DFT results

PBEsol gives cubic Y3TiO (Pm-3m) (in the Y3ZrO lattice) a λ_ep of 0.467 and a 300 K electron mean free path of 2.504 nm.

GFN1-xTB (tight binding) predicts that HgPb3Se3Te (R3m) has a wavenumber of the lowest-lying optical phonon at the Brillouin zone centre (negative if imaginary) of 44.76 cm^-1.

PBEsol predicts that monoclinic Ba2LaZrO6 (C2/m) (-0.8% uniaxial deformation along [010]) has a density of states within about 0.2 eV of the Fermi energy of 0.961 states/eV per atom, a strain energy of 0.387 meV atom⁻¹ and a uniaxial normal stress (compression negative) of -1.027 GPa.

PBEsol predicts that tetragonal Sn3HfO8 (P-4m2) (under 2.5 GPa) has a computed band gap of 2.32 eV.

optB86b-vdW predicts that AlB2-type ZrB2 (P6/mmm) has a density of states within about 0.2 eV of the Fermi energy of 0.109 states/eV per atom.

SevenNet-l3i5 (machine-learned potential) predicts that tetragonal CoAg3Zn4 (P4/mmm) has a wavenumber of the lowest-lying optical phonon at the Brillouin zone centre (negative if imaginary) of 34.58 cm^-1.

PBEsol predicts that LaMn2Si2 (I4/mmm) has a density of states within about 0.2 eV of the Fermi energy of 0.602 states/eV per atom, a spin polarization near E_F of -3.83 % and a largest local magnetic moment (spin contribution) of 1.723 Bohr magnetons. In the lab, it shows an ordered moment of 2.4 μB (for Mn, 2 K, neutron diffraction).

SCAN+rVV10 predicts that rhombohedral TiGe3C4 (R3m) has a hole effective mass m_h* harmonically averaged over directions of 0.489 mₑ.

SCAN gives tetragonal NbCo4Al5 (P4/mmm) a computed band gap of 0.00 eV.

PBEsol predicts that cubic ZrRuFeGe (F-43m) has a shear modulus (VRH average) of 95.37 GPa, a Young's modulus (Voigt–Reuss–Hill average) of 249.4 GPa, an elastic stiffness coefficient c11 of 359.5 GPa, an elastic stiffness coefficient c12 of 144.4 GPa, an elastic stiffness coefficient c44 of 88.03 GPa and a Poisson's ratio (Hill) of 0.308.

PBEsol gives monoclinic ordered Rh2Al0.5Ga0.5Si2 (C2/m) a density of states within about 0.4 eV of the Fermi energy of 0.244 states/eV per atom, a shear modulus (VRH average) of 61.40 GPa, a Young's modulus (Voigt–Reuss–Hill average) of 165.7 GPa, a maximum phonon frequency at Γ (simulation cell) of 415.9 cm^-1, a mixing energy relative to Rh2AlSi2 and Rh2GaSi2 in the P-3m1 structure of 0.097 meV atom⁻¹ and a Poisson's ratio (Hill) of 0.350.

HSE06 gives L12 Pd3Sn (Pm-3m) a mean atomic volume of 16.0 Å3/atom. Experiment gives it a volume of 15.61 Å³/atom (diffraction).

PBEsol predicts that tetragonal WRuIr2 (I4/mmm) (remark: without LO-TO splitting) has a top zone-centre optical mode of 217 cm^-1.

r2SCAN predicts that orthorhombic ordered Mg0.5Cd0.25Zn0.25Se (Pmm2) has an average ε_∞ of 5.218 and an orientationally averaged refractive index in the long-wavelength limit of 2.284.

r2SCAN predicts that tetragonal ordered Ge0.5Si0.5TiSb (P-4m2) has a ρ_ph(300 K) in the ab plane of 18.84 micro-ohm cm, a c-axis electron-phonon resistivity at 300 K of 64.28 micro-ohm cm, a λ_ep of 0.338 and a 300 K electron mean free path of 7.401 nm.

PBEsol predicts that rhombohedral ordered Mg0.4Cd0.4Hg0.2Te (R3m) has a conduction-band effective mass of 0.06 mₑ.